RuIr3Ni2 [P3m1] by PBE → electronic density of states near the Fermi level (within about 0.2 eV) 1.278 states/eV per atom
A15 V3Si [Pm-3n] by LAK → electronic density of states near the Fermi level (within about 0.2 eV) 1.396 states/eV per atom
orthorhombic HfTaSi2 [No. 65] by LDA (remark: doubtful) → electronic density of states near the Fermi level (within about 0.2 eV) 0.503 states/eV per atom
TiWO5 [Amm2], +1.2% biaxial strain in the (010) plane by r2SCAN → electronic density of states near the Fermi level (within about 0.2 eV) 0.054 states/eV per atom, E_strain 5.549 meV per atom, avg. in-plane stress (+ = tension) 5.578 GPa
CoRuAl2 [Fm-3m] by PBEsol (remark: doubtful) → electronic density of states near the Fermi level (within about 0.2 eV) 0.525 states/eV per atom
cubic La2RuAlO6 [No. 225] by r2SCAN → electronic density of states near the Fermi level (within about 0.2 eV) 0.437 states/eV per atom
Ir4Cd [R-3m], -1.5% biaxial strain in the (0001) plane by vdW-DF → electronic density of states near the Fermi level (within about 0.2 eV) 0.975 states/eV per atom, E_strain 11.12 meV per atom, avg. in-plane stress (+ = tension) -8.055 GPa
orthorhombic Pt3Cd3In2 [No. 25] by PBE → electronic density of states near the Fermi level (within about 0.2 eV) 0.421 states/eV per atom
trigonal Si3Ge2Sn [No. 156], uniaxial [1-100] strain of +2%, laterally clamped by PBEsol → electronic density of states near the Fermi level (within about 0.2 eV) 0.068 states/eV per atom
tetragonal WSO6 [No. 123], external pressure of 3 GPa by PBEsol → electronic density of states near the Fermi level (within about 0.2 eV) 0.435 states/eV per atom
cubic Al [No. 225], external pressure of 8 GPa by LDA → electronic density of states near the Fermi level (within about 0.2 eV) 0.369 states/eV per atom, Fermi velocity averaged over the Fermi surface 14.75 10⁵ m/s, directionally averaged bare plasma frequency 12.49 eV, product of resistivity and electron mean free path, averaged over directions 4.971 10⁻¹⁶ Ω m² [experiment: Al (Fm-3m) at ambient pressure: plasma energy 14.98 eV, product of resistivity and mean free path 7.6 10⁻¹⁶ Ω m² (single crystal, by Fuchs' model, residual resistivity against thickness)]
monoclinic Ni3Sn2Sb2 [No. 12], applied [010]–[100] shear of +2.25% by AM05 → electronic density of states near the Fermi level (within about 0.2 eV) 0.433 states/eV per atom
YGaGe [P-62m], on the lattice of YGaPb by PBEsol (remark: doubtful) → electronic density of states near the Fermi level (within about 0.2 eV) 0.561 states/eV per atom
In2Ga2P3Sb [Pm] by PBE → electronic density of states near the Fermi level (within about 0.2 eV) 0.010 states/eV per atom
ordered NbSe1.5S0.5, ultrathin sheet, both in-plane lattice constants changed by +0.75% by GFN1-xTB (tight binding) → electronic density of states near the Fermi level (within about 0.2 eV) 1.380 states/eV per atom, E_strain 0.738 meV per atom, average in-plane stress (tensile positive) 0.466 N/m
orthorhombic LiYAgP2 [No. 47] by LAK → electronic density of states near the Fermi level (within about 0.2 eV) 0.288 states/eV per atom